DFT results

According to MACE-MPA-0+D3(BJ) (machine-learned potential), Mg2CdZnO4 (P3m1) has a volume of 13 Å³ per atom. At the PET-OMAD-S (machine-learned potential) level, chalcopyrite ZnGeAs2 shows a volume of 22 Å³ per atom. Experiment gives ZnGeAs2 (I-42d) a volume of 22.40 Å³/atom (diffraction). According to PBEsol+D3, a neutral In-on-Ga antisite defect in ordered In1.5Ga0.5O3 (R3, No. 146) (supercell of 40 atoms) has a computed widest gap near the Fermi level of 1.319 eV and a computed gap between filled and empty levels of 1.319 eV. At the SevenNet-l3i5 (machine-learned potential) level, Zn incorporated on the Ga sublattice (next to 2 As and 2 Sb) in Ga3AsSb2 (Cm, No. 8) (1-in-15 replacement) shows a substitution energy of -0.1 eV. At the HSE06@PBE level, the (100) surface of GeSiO4 (Pmn21) (8.4 Å film) shows an ionization energy of 8.3 eV. At the LDA level, the (100) surface of Ca2Au2Pb (P4/mbm) (7.8 Å film) shows a work function of 3.5 eV. According to GGA-PBE, a neutral C vacancy in Si2GeC (P-4m2, No. 115) (supercell of 32 atoms) has a density of states within about 0.4 eV of the Fermi level of 0.271 states/eV per atom. At the GGA-PBEsol level, a neutral Y-on-Al antisite in YAl2 (Fd-3m) (24-atom cell) shows a density of states within about 0.4 eV of the Fermi level of 0.569 states/eV per atom. At the GGA-PBE level, a neutral Se-on-Ga antisite defect (next to 1 Ga, 1 S and 2 Se) in a sheet of ordered GaSe0.5S0.5 (supercell of 36 atoms) (remark: doubtful) shows an ionization energy of 5.6 eV. According to GGA-PBEsol, Ge incorporated on the B sublattice (site 2 of 2) in InB2N3 (Cmc21, No. 36) (1-in-16 replacement) has a lattice constant a of 2.806 Å, a lattice constant b of 16.38 Å, a lattice constant c of 4.454 Å, a mean distance from the doped site to its 4 nearest neighbours of 1.854 Å and a change in volume per atom of 3.074 %. At the GGA-PBE level, Mn3Sn (P63/mmc, No. 194) shows a density of states within about 0.2 eV of the Fermi level of 0.863 states/eV per atom, a spin polarisation near the Fermi level of -0.84 % and a largest spin moment on one atom of 1.737 μB. In experiments on Mn3Sn (P63/mmc), the ordered moment is 2.54 μB (single crystal, for Mn, single-crystal neutron diffraction at 300 K). According to GGA-PBEsol, Sr2NbTiO6 (P4/mmm, No. 123) has a volume of 12 Å³ per atom.